Simulation summary

Task: estimate the DFT (r2SCAN) result for sodium metavanadate in R-3, no. 148.
Answer: clamped-ion dielectric permittivity ε(∞) 4.42, minimum optical phonon frequency at q = 0 179 cm⁻¹, maximum zone-center phonon frequency with LO-TO splitting 880 cm⁻¹, lowest IR-active phonon frequency 179 cm⁻¹ and birefringence in the static limit 2.89

Task: estimate the DFT (r2SCAN) result for SrPbO2 in P21/m, no. 11.
Answer: clamped-ion dielectric permittivity ε(∞) 4.56

Task: estimate the DFT (r2SCAN) result for Au4P2S6 in C2/m, no. 12.
Answer: clamped-ion dielectric permittivity ε(∞) 6.91

In experiments on Sr2TiO4 (I4/mmm), the electronic permittivity is 4.5 (powder, infrared reflectivity fit).
Task: estimate the DFT (r2SCAN) result for Ruddlesden-Popper strontium orthotitanate in I4/mmm, no. 139.
Answer: clamped-ion dielectric permittivity ε(∞) 4.55, minimum optical phonon frequency at q = 0 117 cm⁻¹ and maximum zone-center phonon frequency with LO-TO splitting 727 cm⁻¹